crystal, space group, system, theory, calculated E_gap [eV], observed
K2Sn2S5 (potassium tin sulfide), C2/c, using the r2SCAN-rVV10 relaxed structure, B3LYP, 2.68, band gap = 2.36 eV (monoclinic)
Tl2BiP2S7, C2/c, using the r2SCAN-rVV10 relaxed structure, mTASK, 3.13, -
zhangpeishanite (barium fluorochloride), -, -, revPBE+D3, 5.57, -
chalcopyrite silver aluminum sulfide, -, -, BEEF-vdW, 2.03, "band gap = 3.13 eV (single crystal, room-temperature gap)"
rhombohedral antimony triiodide, -, using the r2SCAN-rVV10 relaxed structure, DD-r2SCANH with spin-orbit coupling, 2.45, band gap = 2.3 eV
thallium vanadium sulfide, I-43m, using the r2SCAN-rVV10 relaxed structure, PBE0, 3.43, "band gap = 1.76 eV (cubic, photoconductivity)"
Ba3Sr2Ti5O15 (barium strontium titanium oxide), C2/m, based on the r2SCAN crystal structure, r2SCAN0, 4.30, "Ba0.6Sr0.4TiO3 (alloy, Pm-3m): optical gap = 3.1 eV (ceramic, UV-vis absorption)"
rock-salt KBr, Fm-3m, -, DFT-HSE06, 5.52, "band gap = 7.5 eV (NaCl structure, approximate value)"
Ba2B6O9(OH)4, P2_1, based on the r2SCAN crystal structure, HISS, 8.19, -
Ca12Al14O33, I-4, on the r2SCAN structure, B3LYP, 3.52, "Ca12Al14O33 (I-43d): band gap = 7.0 eV (stoichiometric insulating C12A7, approximate)"
α-BaZn2As2, -, -, DFT-r2SCAN, 0.54, "BaZn2As2 (tetragonal ThCr2Si2-type (beta), I4/mmm): band gap = 0.23 eV (ceramic, four-probe dc conductivity)"
Tl2TeBr6, P4/mnc, using the r2SCAN-rVV10 relaxed structure, G0W0 from r2SCAN, 3.24, optical gap = 2.06 eV (optical)
SrZrO3, Pnma, on the r2SCAN structure, DD-r2SCANH with spin-orbit coupling, 6.34, -
A15 V3Sn, Pm-3n, -, r2SCANh, 0.20, "band gap = 0 eV (A15, a metal, no gap)"
defect chalcopyrite mercury indium selenide, -, -, revPBE, 0.74, band gap = 1.58 eV (experimental column of Table 2)
potassium tetraborate, P-1, -, HSE06+D3, 6.74, -